First-principles data

## NaHSO4 in #14
r2SCAN meta-GGA results
density: 2.458 g/cm³
mean distance to the nearest neighbour: 1.449 Å
lattice constant a: 5.086 Å
lattice constant b: 7.510 Å
lattice constant c: 9.210 Å
β of the conventional cell: 112.7 °
expt.: a = 5.147 Å (diffraction, on the paper's own axes); NaHSO4 (P-1): density = 2435 kg/m³, or 2.435 g/cm³ (286 K)

## 2H-MoTe2 in #194, uniaxial [1-100] strain of +3.6%
vdW-DF-cx results
hole mass (harmonic mean over directions): 1.145 m_e
energy relative to the unstrained cell: 12.12 meV/atom
uniaxial stress, positive in tension: 4.171 GPa

## ReSTe in P-6m2
PBE+D3(BJ) results
volume: 19.9 Å³ per atom
expt.: ReSTe (F-43m): volume = 21.11 Å³/atom (296 K, diffraction)

## BaPbHf2O6 in #123
MACE-MPA-0 (machine-learned potential) results
shear modulus (Hill average): 90.05 GPa
Young's modulus (Hill average): 229.3 GPa
elastic constant C11: 308.9 GPa
elastic constant C12: 101.7 GPa
elastic constant C13: 96.03 GPa
elastic constant C33: 309.0 GPa

## Li2OsFeN6 in #148, under 4 GPa pressure
MACE-MPA-0 (machine-learned potential) results
volume: 9.4 Å³ per atom

## ScCu3Ga2O6 in C2/m
r2SCAN meta-GGA results
remark: doubtful
hole mass (harmonic mean over directions): 3.571 m_e

## HfTa2 in #227, fixed HfV2 cell
DFT (PBEsol) results
calculated band gap: 0.00 eV

## Li2Cr2CS in #99
DFT (PBEsol) results
energy of formation: -0.28 eV per atom

## Ir4Cd in R-3m, +0.75% biaxial strain in the (0001) plane
DFT (PBEsol) results
density of states within about 0.2 eV of the Fermi level: 0.909 states/eV per atom
energy relative to the unstrained cell: 3.205 meV/atom
mean in-plane stress, positive in tension: 4.578 GPa

## Ru7Co in #38, uniaxial [001] strain of +0.5%
DFT (PBEsol) results
lattice constant a: 2.671 Å
lattice constant b: 8.392 Å
lattice constant c: 9.265 Å
density: 12.26 g/cm³
mean distance to the nearest neighbour: 2.583 Å
shortest distance from Ru to its first shell of neighbours: 2.573 Å

## Au in Fm-3m, -2.25% biaxial strain in the (001) plane
PET-OMat-S (machine-learned potential) results
volume: 17.9 Å³ per atom
expt.: unstrained Au (Fm-3m): volume = 16.96 Å³/atom (diffraction)

## TiCuAl2 in #123
WC results
remark: doubtful: it includes the strain energy of another functional's geometry
energy of formation: -0.40 eV per atom